Computed values

## WTi5C3N3 (P4mm)
HSE06 results
mean density of states in a window of roughly ±0.4 eV centred on EF: 0.240 states/eV per atom

## TiAlSe (P4/nmm)
r2SCAN results
remark: without LO-TO splitting
ω_max(Γ): 429 cm^-1

## Ga2Al2N3P (Cmm2), +0.5% biaxial strain in the (001) plane
MS0 results
strain energy: 0.466 meV per atom
mean biaxial stress (tension positive): 1.252 GPa

## FeGe2 (I4/mcm), +2.4% equibiaxial strain in (110)
PBEsol+DMFT results
calculated bandgap: 0.00 eV
experiment: unstrained FeGe2 (I4/mcm): band gap = 0 eV (metallic, no gap)

## tetragonal SiS2, -0.5% uniaxial strain parallel to [100]
HSE06 results
calculated direct band gap: 4.328 eV

## ordered Mg0.4Cd0.4Hg0.2Te (R3m), under 4.5 GPa pressure
PBEsol results
lowest optical-branch frequency at the BZ center (negative for an imaginary mode): 11.47 cm^-1

## Ag8CuNi (Cmmm), -1.5% equibiaxial strain in (001)
r2SCAN results
remark: without LO-TO splitting
ω_max(Γ): 206 cm^-1

## LaGa6Pd (P4/mmm)
r2SCAN results
remark: doubtful
mean density of states in a window of roughly ±0.2 eV centred on EF: 0.275 states/eV per atom

## HgBe4Se2Te3 (R3m)
r2SCAN results
lowest optical-branch frequency at the BZ center (negative for an imaginary mode): 15.16 cm^-1

## Ta2NbIn (P4/mmm), on the lattice of Zr2NbIn
HSE06 results
remark: doubtful
mean Fermi speed: 4.008 10⁵ m/s

## BaRuIrGe2 (I-4m2)
PBEsol results
elastic modulus C33: 84.45 GPa
elastic modulus C44: 60.65 GPa
free-carrier plasma energy averaged over all directions: 3.572 eV
free-carrier plasma energy in the ab plane: 2.968 eV
unscreened plasma frequency along c: 4.546 eV
bulk resistivity × MFP, directional mean: 20.43 10⁻¹⁶ Ω m²

## ordered In0.5Ga0.5S0.25Te0.75 (P3m1)
HSE06+D3(BJ) results
calculated direct band gap: 0.938 eV
harmonic average of the effective mass of holes over crystal directions: 0.208 m_0

## FeNi2Te4 (C2/m), +3% equibiaxial strain in (001)
PBEsol+DMFT results
largest paramagnetic-state d-shell local moment at long times: 1.050 μB
max. d-shell μ_inst: 1.961 μB
m*/m_band: 1.754

## antiperovskite Co3InN
PBEsol+DMFT results
largest paramagnetic-state d-shell local moment at long times: 0.568 μB
max. d-shell μ_inst: 1.497 μB
m*/m_band: 2.163

## ordered TiI0.5Cl0.5Br2 (Pm)
rVV10 results
polycrystalline shear modulus in the Voigt-Reuss-Hill approximation: 8.67 GPa
Hill-averaged Young's modulus: 22.18 GPa
ν_VRH: 0.279
mean density of states in a window of roughly ±0.2 eV centred on EF: 0.733 states/eV per atom

## ZrSe3 (P21/m), +1.5% biaxial strain in the (001) plane
r2SCAN+rVV10 results
calculated bandgap: 0.79 eV
experiment: unstrained ZrSe3 (ZrSe3 type, P21/m): optical gap = 1.25 eV